Simulation summary

Within MS-B86bl, a (11-20) surface slab of SrBiO3 (thickness ≈ 12 Å, indices referred to the ordered cell) is found to have an ionisation energy of 4.81 eV.
BaCaPt (P4/nmm) was studied in HSE06 hybrid DFT, where its calculated bandgap equals 0.00 eV.
ScAgZnAl (F-43m) was studied in r2SCAN+SOC, where its electronic density of states near the Fermi level (within about 0.2 eV) equals 0.283 states/eV per atom and its average Fermi velocity equals 8.483 10⁵ m/s.
Within DFT (PBEsol), substitutional Al on the Ga site (Al_{Ga}) in PdNiGa (P4/nmm) (on 1 of 8 sublattice sites) is found to have a substitution energy E_sub of -0.37 eV.
The (110) surface of MnP-type IrSi (Pnma) (9.8 Å film) was studied in DFT (PBEsol), where its electron work function equals 4.95 eV. Measurements on IrSi (Pnma) find a work function of 5.08 eV (photoemission in UHV).
A nanosheet of Bi2S2Te (R3m) (1L nanosheet) was studied in r2SCAN+D3(BJ) (remark: doubtful), where its ionisation energy equals 6.53 eV.
Substitutional vanadium on the Cr site in Y2CrFe (R3m) (on 1 of 7 sublattice sites) was studied in MACE-MPA-0 (machine-learned potential), where its substitution energy E_sub equals -0.14 eV.
Neutral Y on the Sc site (Y_{Sc}) in YScAgCu (P4mm) (32-atom supercell, referenced to the pure elements) was studied in HSE06 hybrid DFT (remark: doubtful: it includes the strain energy of another functional's geometry), where its ΔE_f equals 0.13 eV.